Computed values

Task: estimate the r²SCAN result for trigonal In4Al2AsSb5 in No. 156 (remark: doubtful: the gap is so narrow that the bands may be crossed or inverted).
Answer: computed electronic band gap 0.02 eV

Q: What does PBEsol give for Cu3NbSeTe3 in R3m?
A: The elastic stiffness coefficient c13 is 20.74 GPa, the elastic stiffness coefficient c33 is 61.44 GPa, the elastic stiffness coefficient c44 is 24.42 GPa, the polycrystalline Poisson's ratio ν (Hill average) is 0.233, the longitudinal wave velocity of the polycrystalline aggregate is 3.342 km/s and the transverse acoustic velocity v_T in polycrystalline form is 1.971 km/s.

Task: estimate the r²SCAN result for rhombohedral RbReCl6 in No. 148.
Answer: lowest ω_opt(Γ) (< 0 if imaginary) 45.16 cm⁻¹

Q: What does r2SCAN+D3(BJ)-ATM give for orthorhombic ZrSe5 in No. 63 (uniaxial [001] strain of -0.8%)?
A: The volume per atom is 26.3 Å^3/atom.

Q: What does PBEsol+DMFT give for trigonal TiPt2S2Se4 in No. 156?
A: The highest long-lived on-site d-electron moment in the paramagnetic (PM) phase is 0.046 Bohr magnetons and the largest instantaneous d-electron local moment is 1.444 Bohr magnetons.

Q: What does BEEF-vdW give for tetragonal MgBePb2As4 in No. 82?
A: The lowest ω_opt(Γ) (< 0 if imaginary) is 48.85 cm⁻¹.

Q: What does r²SCAN give for cubic Mo3Pb in No. 223 (at the lattice parameters of Mo3Sn)?
A: The lowest ω_opt(Γ) (< 0 if imaginary) is 79.23 cm⁻¹.

Task: estimate the PET-MAD-S 1.6 (machine-learned potential) result for monoclinic Ra2BaSr3Se6 in No. 8.
Answer: bulk modulus K 39 GPa

Task: estimate the r2SCAN+rVV10 result for L12 Ni3Fe in Pm-3m (-2% uniaxial strain along [110]).
Answer: volume per atom 10.6 Å^3/atom
Experiment gives unstrained Ni3Fe (Pm-3m) a volume of 11.14 Å³/atom (diffraction).

Q: What does r²SCAN give for orthorhombic Hg3Zn2Al in No. 65?
A: The DOS near E_F (about ±0.2 eV) is 0.291 states/eV per atom.

Q: What does HSE06 give for trigonal TiTaHfRu3 in No. 156?
A: The DOS near E_F (about ±0.2 eV) is 0.341 states/eV per atom.

Q: What does HSE06 give for monoclinic Y2Ag2TeSe3 in No. 8 (remark: doubtful: it includes the strain energy of another functional's geometry)?
A: The E_mix (ref. YAgSe2 and YAgTe2, both P-421m) is 9.041 meV atom⁻¹.